At the DFT-HSE06 level, PbSnAu$_{2}$Ag$_{2}$O$_{4}$ (space group C2) (remark: doubtful: it includes the strain energy of another functional's geometry) shows an alloy formation enthalpy from the C2/c parent compounds AgAuPbO$_{2}$ and AgAuSnO$_{2}$ of -3.303 meV per atom.
According to DFT-HSE06, SnInAg$_{2}$Ba (space group I$\bar{4}$m2) has a calculated E$_{gap}$ of 0.00 eV.
At the DFT-r2SCAN level, Ag2HgSnSe4 (space group I-42m) shows an atomic volume of 28.2 Å3/atom. Experiment gives Ag2HgSnSe4 (Pmn21) a volume of 27.13 Å³/atom (diffraction).
According to DFT-r2SCAN, HfMg$_{2}$O$_{4}$ (space group C2/m) (-2.25% biaxial strain in the (100) plane) has a total (electronic + ionic) dielectric constant of 12.2.
According to DFT-HSE06, Ga$_{2}$Ti$_{6}$C (space group P$\bar{6}$2m) (remark: without LO-TO splitting) has a maximum zone-center phonon frequency (no LO-TO splitting) of 598 cm-1.
According to DFT (LDA), MoCu$_{3}$As$_{2}$ (space group P$\bar{4}$m2) has a formation energy of 0.00 eV atom⁻¹.
According to DFT (LDA), Zn$_{2}$PdNiAs$_{2}$ (space group P$\bar{4}$m2) (remark: doubtful: the cell and its end members may not have kept one structure) has an alloy formation enthalpy from the F$\bar{4}$3m parent compounds NiZnAs and PdZnAs of -4.416 meV per atom.
According to DFT-HSE06, ordered Sr$_{0.75}$Ca$_{0.25}$H$_{2}$ (space group I4/mmm) (remark: without LO-TO splitting) has a maximum zone-center phonon frequency (no LO-TO splitting) of 1052 cm-1.
At the rev-vdW-DF2 level, ZrPtCoAl (space group F-43m) (remark: not the ground state) shows a N(E) within ~0.2 eV of E$_{F}$ of 0.826 states/eV per atom, a mean Fermi speed of 2.763 10⁵ m/s, a DOS spin polarization near E$_{F}$ of -20.75 % and a max. atomic spin moment m$_{s}$ of 1.160 Bohr magnetons.
According to HISS, ordered Hg$_{0.5}$Zn$_{0.5}$Se (space group I$\bar{4}$2d) (at 4.5 GPa) has a calculated lowest direct bandgap of 1.553 eV.
According to SevenNet-0 (machine-learned potential), Nd6IrO12 (space group R-3) has a C$_{44}$ of 46.64 GPa, a Poisson's ratio ν$_{H}$ in the Hill approximation of 0.325, a longitudinal acoustic velocity (polycrystalline average) of 5.006 km s⁻¹, a v$_{t}$ (polycrystal) of 2.552 km s⁻¹ and a Debye temperature (elastic) of 341.6 K.
According to DFT-r2SCAN, Ru$_{2}$CaGeAs (space group I4mm) (-0.5% biaxial strain in the (100) plane) has a N(E) within ~0.2 eV of E$_{F}$ of 0.505 states/eV per atom, a strain energy of 0.579 meV per atom and an average in-plane stress (tensile positive) of -1.052 GPa.